Simulation summary

Formula & Space group & System & Functional & V/N [A^3/atom] & observed \\
\hline
α-NaAsF₆ & - & - & PBE+D4 & 13 & - \\
TaSiC₂ & P6₃mc & - & PET-OMat-S (machine-learned potential) & 12 & - \\
AlGa₅N₄P₂ & Cm & (001)-plane biaxial strain: -2% & MS2 & 13 & - \\
AgLiB₂C₂ & P-3m1 & - & PBE & 9 & - \\
cubic perovskite CdCsF₃ & Pm-3m & - & r2SCAN+D3(BJ) & 18 & - \\
WHfN₂ & P-6m2 & - & PBE & 11 & - \\
In4CN3 & Pm-3m & - & MACE-MPA-0 (machine-learned potential) & 13 & - \\
Cu₁₁Ag₃Co₂ & P3m1 & -1.6% [0001] uniaxial strain & EAM (force field) & 13 & - \\
AgNO₃ & R-3c & - & SevenNet-0 (machine-learned potential) & 14 & AgNO3 (Pbca): volume = 12.97 Å³/atom (diffraction) \\
TiNa₂Cl₆ & Fm-3m & - & PET-MAD-S 1.6 (machine-learned potential) & 25 & - \\
Ba6AgIn & P-6m2 & at 0.5 GPa & MACE-MPA-0 (machine-learned potential) & 44 & - \\
NiCaNa₂F₇ & Ima2 & - & PBE+U & 15 & - \\
Ni₄CoGd & Cmmm & +1.5% [100] uniaxial strain & PET-OMat-S (machine-learned potential) & 14 & - \\
Au2BiSn & P-6m2 & - & rSCAN & 25 & - \\
GaIn₃P₄ & P-4m2 & (001)-plane biaxial strain: +0.8% & PBE+D3 & 25 & - \\
Ta3Ni3Ge2Si & P-6 & - & PBE & 14 & - \\
NiRu & R-3m & (0001)-plane biaxial strain: +1% & r2SCAN & 12 & - \\
Pb₂Mn₂Ca & I4/mmm & ferromagnetic (001) sheets with alternating magnetization & PBE & 25 & - \\
ReO3-type AlF₃ & - & input symmetry: R32, No. 155 & PW91 & 12 & AlF3 (R-3c): volume = 10.92 Å³/atom (diffraction) \\
AlGaP2Se8 & C2 & - & PBEsol & 25 & - \\
TaLaBa₂O₆ & R-3 & -0.75% [0001] uniaxial strain & PBE & 17 & - \\
Al₂SnCuS₅ & P3m1 & at 8 GPa & LDA & 16 & - \\
VTaS₅ & I4mm & at 1 GPa & PET-OMat-S (machine-learned potential) & 31 & - \\
MoWSe₂Te₂ & P3m1 & +0.75% [11-20] uniaxial strain & rev-vdW-DF2 & 23 & - \\